[r2SCAN+rVV10] CsHgBr3 (space group R-3c): volume = 34 Å3/atom [lab value: CsHgBr3 (P32): volume 37.04 Å³/atom (296 K, diffraction)]
[r²SCAN] Mn2CuGa (space group P4/mmm), (212) surface: surface energy = 1.5 J m-2
[AMSET (on r2SCAN's bands)] BeCd3Te4 (space group I-42m), light: lamp, lifetime: 1, gap: HSE06, bands: semilocal: μ_e in the photovoltaic cell = 418.6 cm² V⁻¹ s⁻¹, μ_p in the cell = 49.4 cm² V⁻¹ s⁻¹
[r²SCAN] RuBiO4 (space group P21): ΔE_f = -1.2 eV atom⁻¹
[the RPA on the bulk modulus (on r2SCAN's orbitals)] OsRe4WC3 (space group Cmc21): bulk modulus K calculated within the RPA = 402 GPa
[r2SCANh] AgBS2 (space group I-42d): computed lowest direct bandgap = 3.13 eV, density ρ = 4.72 g cm⁻³, energy above the convex hull of competing phases = 46 meV per atom
[r2SCAN+rVV10] RuCr2S5 (space group Pmn21) (remark: the magnetic order is undecided): net magnetic moment μ = 0.2 Bohr magnetons per atom
[r²SCAN] Gd16O23 (space group P1): density ρ = 7.59 g cm⁻³, energy of cohesion = 6.97 eV atom⁻¹
[r2SCAN+U] RuCrO4 (space group C2/m): net magnetic moment μ = 0.1 Bohr magnetons per atom
[r2SCAN+rVV10] Ru3As2 (space group P2/m): ΔE_f = -0.2 eV atom⁻¹
[r2SCAN+U] Mg11Mn8Fe2Ge8VO40 (space group R-3m) (remark: the magnetic order is undecided): largest local moment = 4.19 Bohr magnetons, net magnetization = 0.17 T, E(lowest non-FM order) − E(FM) = -143 meV per magnetic atom
[r²SCAN] AgMo6C (space group P4/nmm): net magnetic moment μ = 0.0 Bohr magnetons per atom
[r2SCAN+rVV10] Co2Sb2Se5 (space group Pmn21): density ρ = 6.59 g cm⁻³, energy above the convex hull of competing phases = 38 meV per atom, energy of cohesion = 3.52 eV atom⁻¹, density of states at the Fermi energy = 0.17 per eV per atom
[r²SCAN] IrOsTa (space group Cmcm): computed bandgap energy = 0.0 eV
[r2SCAN+rVV10] Sn3Co3As4 (space group Im-3m): ΔE_f = 0.1 eV atom⁻¹
[r2SCAN+rVV10] MgPNS2 (space group P21/c): volume = 18 Å3/atom
[r²SCAN] V2FeS4 (space group C2/m): net magnetic moment μ = 0.0 Bohr magnetons per atom
[a test of r2SCAN+U's magnetic order (no splitting calculated)] pyrochlore FeF3 (remark: not an altermagnet): mean AM spin splitting at the HSE06 level = 0.000 eV
[r²SCAN] Mn2VC(021) (space group Pnma): vacuum work function = 4.2 eV
[r²SCAN] VPd2Ge (space group P63/mmc): net magnetic moment μ = 0.0 Bohr magnetons per atom
[r²SCAN] Zn3CuRuNi (space group Amm2): net magnetic moment μ = 0.0 Bohr magnetons per atom
[r²SCAN] IrIn2O5 (space group C2/m): density ρ = 8.57 g cm⁻³, energy above the convex hull of competing phases = 92 meV per atom, energy of cohesion = 4.69 eV atom⁻¹, density of states at the Fermi energy = 0.18 per eV per atom
[r²SCAN] MgAl2Se4 (space group P-3m1): shear modulus G = 16 GPa, Young's modulus E = 41 GPa
[r2SCAN+rVV10] SnAg3LaO5 (space group I4/mmm): density ρ = 7.04 g cm⁻³, energy above the convex hull of competing phases = 221 meV per atom, energy of cohesion = 4.58 eV atom⁻¹, density of states at the Fermi energy = 0.13 per eV per atom
[GGA-PBEsol] ordered Ta0.25Nb0.75Mn2Sn (space group Pm-3m): B_0 = 218 GPa
[r²SCAN] OsSr2C2 (space group P-3m1): net magnetic moment μ = 0.0 Bohr magnetons per atom
[r2SCAN+U] Na2AgCr2O8 (space group P-1): B_0 = 37 GPa
[the RPA on formation and cohesion (on r2SCAN's orbitals)] 2H-SnS2 (space group P-3m1): cohesive energy E_coh from ACFDT-RPA = 3.46 eV atom⁻¹ [lab value: cohesive energy 3.49 eV per atom (heats of formation)]
[r2SCAN+rVV10] ErZrSbO5 (space group C2221), no spin: ΔE_f = -3.1 eV atom⁻¹
[r2SCAN+rVV10] BiIn4As3 (space group I-42m): volume = 30 Å3/atom
[r²SCAN] Ir5Ni5Ba6Rb4O30 (space group P-3m1): shear modulus G = 49 GPa, Young's modulus E = 127 GPa
[r²SCAN] LiPt2Al (space group P21), (10-2) surface: vacuum work function = 4.3 eV